DFT results

With MACE-MPA-0 (machine-learned potential), we obtain for Nb4CN3 (P-3m1) an atomic volume of 11.0 Å³/atom.
With MACE-MPA-0 (machine-learned potential), we obtain for HfTi3O8 (Cm) (at 5 GPa) an atomic volume of 12.6 Å³/atom.
With LDA, we obtain for LaRu3Si2 (P6/mmm) an atomic volume of 16.0 Å³/atom. Experiment gives LaRu3Si2 (P63/m) a volume of 16.55 Å³/atom (diffraction).
With GFN1-xTB (tight binding), we obtain for Co3NiSi8 (Pmmm) (+3% biaxial strain in the (001) plane) an atomic volume of 14.2 Å³/atom.
Calculations on InAlSb2 (R3m) with PBE yield an atomic volume of 33.4 Å³/atom.
Calculations on BeHg2Zn2O5 (C2/m) with AM05 yield an atomic volume of 11.7 Å³/atom.
With LDA, we obtain for I-AuBr (I41/amd) (remark: doubtful: it relaxed to a cell whose proportions differ from the given one's by over 8%) an atomic volume of 24.4 Å³/atom. When AuBr (I41/amd) is measured, the volume is 27.85 Å³/atom (diffraction).
With PBEsol, we obtain for TaCrMo2N4 (P-6m2) (-0.75% uniaxial strain along [11-20]) an atomic volume of 9.5 Å³/atom.
With r2SCAN, we obtain for Ta2NbC3 (Immm) an atomic volume of 11.2 Å³/atom.
With LDA, we obtain for Zn2GeTe3 (P3m1) an atomic volume of 30.0 Å³/atom.
Calculations on Sb4Se3Te3 (Pmn2_1) (-1% biaxial strain in the (010) plane) with PBE+D3(BJ) yield an atomic volume of 28.6 Å³/atom.
Calculations on YBiV2O8 (I-4) with MACE-MPA-0 (machine-learned potential) yield an atomic volume of 12.8 Å³/atom.
With MACE-MPA-0 (machine-learned potential), we obtain for Sr2TaSnO6 (P4/mmm) an atomic volume of 13.9 Å³/atom.
Calculations on Cs2AgBiBr6 (P4/mmm) (P4/mmm order with 33% unlike pairs) with PBEsol yield an atomic volume of 36.0 Å³/atom.
With LDA, we obtain for PbCdSeTe (R3m) (+3% uniaxial strain along [11-20]) an atomic volume of 27.0 Å³/atom.
With LDA, we obtain for Na2ClBr (R-3m) an atomic volume of 22.3 Å³/atom.